DFT results

compound & space group & case & theory & calculated smallest valence-to-conduction band gap at the same k-point [eV] & expt. \\
\hline
YInO3 & Pnma & (001) surface, 5.5 Å film & HISS & 4.087 & - \\
Ca$_2$CdI$_6$ & #162 & - & HSE06+D3 & 3.595 & - \\
ordered CdS$_{0.2}$Se$_{0.4}$Te$_{0.4}$ & #8 & (010) facet, 6.6 Å film & PBEsol & 1.493 & - \\
TlHfS2Cl & P21/m & (010) surface, 12.8 Å film & HSE06 & 2.170 & - \\
orthorhombic-I ZrO2 & Pbca & (010) surface, 15.1 Å film & HSE06 & 5.248 & bulk ZrO2 (monoclinic, P21/c): smallest direct gap 5.3 eV (electron energy loss spectroscopy) \\
ordered Ga$_{0.75}$Al$_{0.25}$P$_{0.5}$Sb$_{0.5}$ & #160 & (11$\bar{2}$0) facet, 8.2 Å film & HSE06 & 1.816 & - \\
Na3Ba3AsSb2 & - & (10-10) film, about 7 Å thick (on the ordered crystal's own axes) & HSE12 & 0.891 & - \\
MgCd2Se3 & Imm2 & (010) surface, 19.2 Å film & HSE06 & 2.380 & - \\
FrNa$_2$Bi & - & (010) thin film, about 8 Å thick (on the ordered crystal's own axes), with Li for the outermost Na & HSE06 & 0.944 & - \\
Tl$_2$CdGeS$_4$ & #121 & - & PBEsol & 0.654 & - \\
Cd$_2$HgTe$_3$ & #36 & - & HSE06 & 0.996 & - \\
Sc6TeO12 & R-3 & (10-11) surface, 11.8 Å film & r2SCAN+D3(BJ)-ATM & 3.559 & - \\
MgAg$_2$GeTe$_4$ & #121 & (100) facet, 6.3 Å film & r2SCAN & 1.680 & - \\
BaSrPBr & #160 & (11$\bar{2}$0) facet, 6.8 Å film & PBEsol & 0.711 & - \\
ScTiTaO6 & P42nm & - & r2SCAN & 2.840 & - \\
ordered Mg$_{0.5}$Cd$_{0.5}$Te & #31 & (100) facet, 11.4 Å film & optB88-vdW & 1.959 & - \\